* monoclinic TcMnOBr4 (P2/m): r2SCAN+U+rVV10 formation energy -1.1 eV per atom
* paratellurite (tellurium dioxide), start: r²SCAN: G0W0 from r2SCAN least direct gap by G0W0 from r2SCAN 4.66 eV, excess of the least direct gap over the band gap by G0W0 from r2SCAN 0.07 eV; vs expt.: smallest direct gap 3.79 eV (alpha-TeO2 (paratellurite), powder, diffuse reflectance spectroscopy)
* orthorhombic yttrium cadmium telluride Y2CdTe4 (Pnma): r2SCAN+rVV10 density 5.48 g/cm³, energy above competing phases 34 meV/atom, cohesive energy 4.18 eV/atom
* rhombohedral Y-Ag-Au-In compound Y2AgAu4In (R-3m): DFT-r2SCAN volume 21 Å³ per atom
* orthorhombic cesium copper telluride CsCuTe4 (P212121): r2SCAN+rVV10 energy given off on taking up O2 3.60 eV per molecule, mass that the first step takes up as O2 10.2 %
* spinel cobalt(II,III) oxide: r2SCAN+U magnetic moment 0.0 μB per atom
* triclinic sodium manganese oxide NaMn3O6 (P1): DFT-r2SCAN calculated least direct gap 1.29 eV
* orthorhombic copper iridium sulfide CuIrS3 (Cmc21): DFT-r2SCAN formation energy -0.5 eV per atom
* CaCu5-type SrCu5 (P6/mmm): DFT-r2SCAN magnetic moment 0.0 μB per atom
* Na2Pd(SeO4)2 (P-1): DFT-HSE06 calculated least direct gap 3.78 eV
* tetragonal strontium iron oxide Sr2Fe2O5 (I4/mmm): r2SCAN+U largest atomic moment 3.61 μB, magnetisation 0.00 T, lead of parallel spins over the best other order -218.3 meV per magnetic atom; vs expt.: Sr2Fe2O5 (Pnma): ordered moment 4.5 μB (for Fe, 77 K)
* hexagonal Mn2CN2S (P-6m2): DFT-r2SCAN volume 13 Å³ per atom